Calculated properties

SnSiO4 (1 1 0) (C2221) (10.2 Å thin film) was studied in DFT (PBEsol), where its ionization potential (IP) equals 8.37 eV. Neutral antisite C on the Si sublattice in SnSi3C4 (P-43m) (32-atom simulation cell) was studied in PBE0@PBE, where its computed widest band gap in the vicinity of the Fermi level equals 2.986 eV and its computed energy of the lowest unoccupied state relative to the highest occupied state equals 2.986 eV. Within DFT (PBEsol), W2Mo (0 0 1) (I4/mmm) (9.4 Å thin film) is found to have a density of states within about 0.2 eV of the Fermi energy of 0.981 states/eV per atom. Within DFT (r2SCAN), a neutral Cu monovacancy in AgCuPO4 (P21/c) (28-atom simulation cell) is found to have a total spin moment per cell of 3 μB and a largest atomic spin magnetic moment of 0.701 μB. Within DFT (PBE), the (101) surface of Ca3Cu2O4Cl2 (I4/mmm) (7.6 Å film) is found to have an average nearest-neighbor distance of 2.208 angstrom, a slab thickness between the outermost nuclei of 7.477 angstrom and a minimum nearest-neighbour distance of 1.908 angstrom. Within DFT (PBEsol), Zr2Ga (1 0 1) (I4/mcm) (4.2 Å thin film) is found to have a density of states within about 0.2 eV of the Fermi energy of 1.349 states/eV per atom. Within DFT (PBE), lanthanum yttrium oxide (11-20) (P3m1) (3.8 Å thin film) is found to have a computed band gap of 2.89 eV. Within DFT (PBE), w-boron nitride (11-20) (3.8 Å thin film) is found to have an E_vac − E_CBM of 3.91 eV. Experimentally, BN (cubic, F-43m) has an electron affinity of -0.3 eV. Within PET-OMat-S (machine-learned potential), Ce-site Ba in CeCo2Si2 (I4/mmm) (1/5 substitution) is found to have an energy of substitution of 2.73 eV. WGeSi (C2/m) was studied in DFT (r2SCAN), where its lattice parameter a equals 8.625 angstrom, its lattice constant b equals 3.266 angstrom and its lattice parameter c equals 6.550 angstrom. Within PBE+D3(BJ), a 2D sheet of BiSbSe3 (R3m) (N = 2 layers) is found to have a cleaving energy of 0.42 J/m2. Within DFT (PBE), NiAs-type CrTe (P63/mmc) is found to have a total magnetic moment per atom of 1.80 Bohr magnetons per atom. Experiment gives it a saturation moment per atom of 1.25 μB (0 K). A neutral Al interstitial in LiAlO2 (P41212) (32-atom cell, from the pure elements) was studied in RPBE+D3 (remark: doubtful: it includes the strain energy of another functional's geometry), where its energy of formation equals 4.88 eV. Within DFT (PBEsol), In-site Si (site 2 of 3) in ScInN2 (P2/m) (12.5% Si-doped) is found to have a lattice parameter a of 5.541 angstrom, a lattice constant b of 3.205 angstrom, a lattice parameter c of 10.62 angstrom, a mean distance between the dopant and its 6 nearest neighbours of 2.082 angstrom and a relative variation of the volume per atom of -1.732 %. Within DFT (PBE), a neutral Ga-on-Al antisite (site 2 of 5) in GaAl5As6 (Cm) (36-atom cell, from the pure elements) (remark: doubtful) is found to have an energy of formation of 0.30 eV. Within DFT (PBE), CdZnSe2 (0 1 0) (Cm) (8.3 Å thin film) is found to have an E_vac − E_CBM of 3.95 eV. Within DFT (PBE), the (11-20) surface of MoP (P-6m2) (9.7 Å film) is found to have a surface formation energy of 2.38 J/m2. Within DFT (PBE), CaCo2As2 (1 0 1) (I4/mmm) (7.5 Å thin film) is found to have a surface formation energy of 0.96 J/m2. Within DFT (PBEsol), Cd3Zn2S3Se2 (11-20) (R3m) (6.1 Å thin film) is found to have a computed band gap of 1.79 eV. Ga2PAs (1 0 0) (P-4m2) (13.7 Å thin film) was studied in HSE06@PBE, where its ionization potential (IP) equals 5.42 eV. Within DFT (PBE), ZrO2 (P42/nmc) is found to have a lattice parameter a of 3.621 angstrom, a lattice parameter c of 5.283 angstrom, a crystal density of 5.907 g/cm^3, an average nearest-neighbor distance of 2.078 angstrom and a minimum nearest-neighbour distance of 2.078 angstrom. As measured, it has a = 3.599, c = 5.159 Å (powder X-ray diffraction) and a density of 6.1 g/cm³ (tetragonal, theoretical density). Within DFT (PBE), RhCoAl2 (1 1 0) (P4/mmm) (6.2 Å thin film) is found to have an electron work function of 4.79 eV. TiMoAl6 (0 1 0) (C2/m) (9.5 Å thin film) was studied in rev-vdW-DF2, where its density of states within about 0.2 eV of the Fermi energy equals 0.549 states/eV per atom. cupric oxide (1 0 1) (P42/mmc) (7.6 Å thin film) was studied in DFT (r2SCAN), where its average nearest-neighbor distance equals 1.861 angstrom, its slab thickness between the outermost nuclei equals 6.029 angstrom and its minimum nearest-neighbour distance equals 1.829 angstrom.